r2SCAN+rVV10 predicts that LiF·2H2O (P42/m) has a net spin moment of 0.00 μB per atom.
r2SCAN meta-GGA gives LaNi2Al3 (Cmcm) a net spin moment of 0.00 μB per atom.
r2SCAN meta-GGA gives NaTl3Se4 (P4/mcc) a net spin moment of 0.00 μB per atom.
r2SCAN+rVV10 predicts that LiAuTe4 (P2/c) has a net spin moment of 0.00 μB per atom.
r2SCAN+rVV10 gives RbSrCl3 (I4/mcm) a net spin moment of 0.00 μB per atom.
r2SCAN meta-GGA predicts that NaMgH2 (P4/mmm) has a net spin moment of 0.08 μB per atom.
DFT (PBE) gives LaSbTe (P4/nmm) a net spin moment of 0.00 μB per atom.
r2SCAN+U predicts that SrBiMnFeO6 (R3) has a net spin moment of 0.80 μB per atom.
r2SCAN meta-GGA predicts that LaMnTeO6 (C2/c) has a net spin moment of 0.00 μB per atom.
r2SCAN+U gives MnCl3 (R-3) a net spin moment of 1.00 μB per atom.
r2SCAN+U predicts that MnThF6 (Fm-3m) (remark: the magnetic order is undecided) has a net spin moment of 0.62 μB per atom.
r2SCAN meta-GGA predicts that Li2TiN2 (P42/nmc) has a net spin moment of 0.00 μB per atom.
DFT (PBE) predicts that CrSeI (I41md) has a net spin moment of 1.00 μB per atom.
r2SCAN meta-GGA gives BaFeO3 (P63mc) a net spin moment of 0.00 μB per atom. As measured, BaFeO3 (cubic perovskite, Pm-3m) has a saturation moment per atom of 0.7 μB (powder, in a saturating field, magnetisation).
r2SCAN meta-GGA gives Ba2PmBiO6 (C2/m) (remark: 4f moments left out) a net spin moment of 0.00 μB per atom.
r2SCAN meta-GGA gives Gd2CdPb2 (P4/mbm) a net spin moment of 0.00 μB per atom.
DFT (PBE) gives beta-diantimony tetroxide a net spin moment of 0.00 μB per atom.
r2SCAN+rVV10 gives TiVBr2Cl2 (P2/c) a net spin moment of 0.00 μB per atom.
r2SCAN meta-GGA predicts that double perovskite Ca2ScTaO6 has a net spin moment of 0.00 μB per atom.
r2SCAN meta-GGA gives Na4FeO3 (Cm) a net spin moment of 0.00 μB per atom.
r2SCAN+rVV10 predicts that AgMn2Se3 (Cmc21) has a net spin moment of 1.50 μB per atom.
DFT (PBE) gives Na4(BO3)Cl (R3m) a net spin moment of 0.00 μB per atom.
r2SCAN+D4 gives HfNbI5 (P-1) a net spin moment of 0.00 μB per atom.
DFT (PBE) gives AcPuSn (I4/mmm) a net spin moment of 2.10 μB per atom.